First-principles data

Q: What does DFT-PBE give for GaAlN2O8 [C2]?
A: The cell volume per atom is 11 Å3/atom.

Task: estimate the DFT-PBE result for HfW2GeO8 [P4/mmm, No. 123] (remark: doubtful: it includes the strain energy of another functional's geometry).
Answer: formation energy -2.0 eV per atom

Q: What does PBE+U give for TmCoO3 [Pnma, No. 62]?
A: The formation energy is -2.7 eV per atom.

Task: estimate the DFT-HSE06 result for Nb2TiVS8 [Cm, No. 8] ((001) plane strained biaxially by +3%, remaining dimensions unchanged).
Answer: largest on-site spin moment 1.633 μB

Task: estimate the PET-OMAD-S+D3(BJ) (machine-learned potential) result for ScPS2Te2 [C2, No. 5].
Answer: cell volume per atom 25 Å3/atom

Task: estimate the DFT (LDA) result for B2NP [R3m].
Answer: cell volume per atom 9 Å3/atom

Task: estimate the DFT-PBE result for Fe2PtNi [Cmmm, No. 65] (-2% [001] uniaxial strain).
Answer: density of states within about 0.2 eV of the Fermi energy 0.633 states/eV per atom, average v_F 4.273 10⁵ m/s, spin polarization near the Fermi level -43.73 %, largest on-site spin moment 2.735 μB, strain energy per atom 5.514 meV/atom and axial stress under uniaxial loading (tensile positive) -7.071 GPa

Task: estimate the DFT-PBEsol result for In7AlP7As [Pm] (+1% biaxial strain in the (001) plane).
Answer: cell volume per atom 25 Å3/atom

Q: What does DFT-PBE give for a sheet of Cr3CoS4Br4 (+2.4% uniaxial strain along a shortest lattice vector, other dimensions held)?
A: The magnetic moment per atom is 0.8 μB/atom.

Task: estimate the DFT-PBEsol result for MgLi2 [Fd-3m, No. 227] ((001) plane strained biaxially by +1%).
Answer: calculated bandgap energy 0.0 eV

Q: What does LAK give for Ba2SbVO6 [P4/mmm, No. 123] (spin polarization neglected) (remark: doubtful: it includes the strain energy of another functional's geometry)?
A: The energy difference E − E_FM (reference initialized as FM) is 738.7 meV per V atom.

Task: estimate the DFT-PBEsol result for beta-MnO2 [P42/mnm] (remark: not the ground state).
Answer: formation energy -1.7 eV per atom
Experiment gives it a formation enthalpy of -520 kJ/mol (298 K, Kubaschewski thermochemical tables).

Q: What does SevenNet-l3i5 (machine-learned potential) give for ordered Mg0.25Cd0.25Zn0.5S [P3m1, No. 156] (-0.75% [11-20] uniaxial strain)?
A: The strain energy per atom is 0.235 meV/atom and the axial stress under uniaxial loading (tensile positive) is -0.452 GPa.

Task: estimate the MACE-MPA-0 (machine-learned potential) result for ordered Hf0.6Ti0.4N [R-3m, No. 166] ((0001) plane strained biaxially by -1.6%).
Answer: cell volume per atom 11 Å3/atom

Q: What does DFT-PBEsol give for FeNiBP [Pm] (at 6 GPa)?
A: The cell volume per atom is 9 Å3/atom.

Task: estimate the DFT-PBE result for FeCoNi2 [F-43m, No. 216] (under 6 GPa).
Answer: cell volume per atom 11 Å3/atom

Q: What does DFT-PBEsol give for KLaZr2O6 [P4/mmm, No. 123] (remark: doubtful)?
A: The direction-averaged hole mass m_h (harmonic mean) is 1.605 m0.

Task: estimate the DFT-r2SCAN result for CsGa7 [R-3m, No. 166].
Answer: density of states within about 0.4 eV of the Fermi energy 0.177 states/eV per atom

Q: What does r2SCAN+D3(BJ) give for HgCl [I4/mmm, No. 139] ((100) plane strained biaxially by +2%)?
A: The calculated minimum direct band gap is 3.060 eV.

Task: estimate the LDA (VWN) result for InAl2As3 [P3m1, No. 156].
Answer: calculated minimum direct band gap 0.638 eV

Task: estimate the DFT-PBE result for Nb [Im-3m, No. 229].
Answer: density of states within about 0.2 eV of the Fermi energy 1.554 states/eV per atom and average v_F 5.496 10⁵ m/s

Task: estimate the DFT-PBE result for ordered LiTa0.5Nb0.5O3 [R-3, No. 148].
Answer: direction-averaged hole mass m_h (harmonic mean) 1.633 m0

Task: estimate the DFT-PBEsol result for ordered Hf0.75Zr0.25O2 [Amm2, No. 38] (-2% [001] uniaxial strain).
Answer: strain energy per atom 4.845 meV/atom and axial stress under uniaxial loading (tensile positive) -6.962 GPa

Task: estimate the DFT-PBEsol result for rock-salt NaBr [Fm-3m, No. 225].
Answer: ε(0) 6
In experiments on NaBr (Fm-3m), the static permittivity is 6.4.

Task: estimate the rSCAN result for Sr2CeWS6 [P4/mmm] (at 2 GPa) (remark: doubtful).
Answer: density of states within about 0.2 eV of the Fermi energy 0.433 states/eV per atom and largest on-site spin moment 0.002 μB

Task: estimate the DFT-PBE result for ordered InP0.8Sb0.2 [Imm2, No. 44].
Answer: formation energy -0.2 eV per atom

Q: What does PET-OMAD-S (machine-learned potential) give for ordered GaTe0.25Se0.25S0.5 [Fmm2, No. 42] (-0.5% [001] uniaxial strain)?
A: The cell volume per atom is 23 Å3/atom.

Task: estimate the DFT (LDA) result for Sc2O2Se [I-4m2, No. 119].
Answer: calculated minimum direct band gap 0.802 eV

Task: estimate the PET-OMat-S (machine-learned potential) result for Hf7CN6 [R-3m].
Answer: formation energy -1.7 eV per atom

Q: What does DFT (LDA) give for alpha-SnSe [Pnma] (+2.25% uniaxial strain along [010])?
A: The cell volume per atom is 25 Å3/atom.
When unstrained SnSe (Fm-3m) is measured, the volume is 27.27 Å³/atom (diffraction).

Q: What does DFT-PBEsol give for ordered TaAs1.5P0.5 [Cm, No. 8]?
A: The lattice constant a is 9.204 Å, the cell length b is 3.332 Å, the c-axis length is 7.697 Å, the crystal density is 9.957 g cm⁻³, the average nearest-neighbor distance is 2.565 Å and the lattice angle β of the conventional cell is 119.2 °.

Task: estimate the DFT-HSE06 result for Ta2O5 [Cm, No. 8] (applied [100]–[010] shear of +3%).
Answer: calculated bandgap energy 4.6 eV
When unstrained Ta2O5 (phase not stated) is measured, the band gap is 4.2 eV (300 K).